DFT results

formula	space group	system	method	bulk modulus B0 [GPa]	observed
LuNiZn4	P-6m2	-	MACE-MPA-0 (machine-learned potential)	93	-
In4Ni4Bi3Sb	P-43m	-	PET-OMat-S (machine-learned potential)	73	-
NiPtAl2	Fm-3m	-	HSE12s	188	-
ordered Rb2S0.5Se0.5	P4/mmm	-	PBEsol	17	-
Zn2GeSiP4	I-4	-	SevenNet-l3i5 (machine-learned potential)	73	-
TiMoN2	Amm2	-	PBEsol	337	-
Rb2K2BeP2	R-3m	-	PBEsol	18	-
BaPbTe2	R3m	-	PET-MAD-S 1.6 (machine-learned potential)	33	-
Ni6AgSb	P-6m2	-	PBEsol	191	-
La2Cu2In	Immm	-	PBEsol	66	-
α-PbO2-type MgH2	-	initial structure: Pbcn	PET-OMAD-S (machine-learned potential)	50	bulk modulus 44 GPa (295 K)
NiPt3Si8	Pm-3m	-	HSE06	164	-